Simulation summary

When Pb2Pd (I4/mcm) is measured, the volume is 22.95 Å³/atom (diffraction). According to r2SCAN meta-GGA, Pb2Pd (space group #140) (nonmagnetic calculation) has an average volume per atom of 23.6 A^3/atom.
At the r2SCAN meta-GGA level, AgZnInTe3 (space group C2221) shows an average volume per atom of 32.1 A^3/atom.
At the r²SCAN+rVV10 level, Te3Zr2 (space group #148) shows an average volume per atom of 28.4 A^3/atom.
According to r²SCAN+rVV10, Fe8Ga (space group #139) has an average volume per atom of 11.8 A^3/atom.
At the MS2 level, Cu3Ga8Pd (space group #123) shows an average volume per atom of 15.3 A^3/atom.
At the r2SCAN meta-GGA level, TaRuSi (space group P-62m) (no spin) shows an average volume per atom of 14.6 A^3/atom.
According to r2SCAN meta-GGA, CoOs (space group #51) has an average volume per atom of 12.3 A^3/atom.
According to optB86b-vdW, S3SbSc (space group #160) has an average volume per atom of 22.6 A^3/atom.
According to r²SCAN+rVV10, Sb2Sr (space group #11) has an average volume per atom of 31.8 A^3/atom.
At the r²SCAN+rVV10 level, Ba3ZnGe2 (space group P21/c) shows an average volume per atom of 37.3 A^3/atom.
As measured, AlVMoO7 (Pnma) has a volume of 13.97 Å³/atom (293 K, diffraction). According to r²SCAN+U, AlVMoO7 (space group Pnma) has an average volume per atom of 14.0 A^3/atom.
At the r²SCAN+rVV10 level, CdGaSbTe (space group #160) shows an average volume per atom of 31.3 A^3/atom.
According to r2SCAN meta-GGA, PtPu5Ru2 (space group #140) has an average volume per atom of 22.8 A^3/atom.
At the r²SCAN0 level, RbBa23Sr8O32 (space group P4/mmm) shows an average volume per atom of 20.1 A^3/atom.
At the r2SCAN meta-GGA level, B3CrMn (space group #63) shows an average volume per atom of 8.0 A^3/atom.
At the r2SCAN meta-GGA level, Bi12In3NiO28 (space group #1) shows an average volume per atom of 14.4 A^3/atom.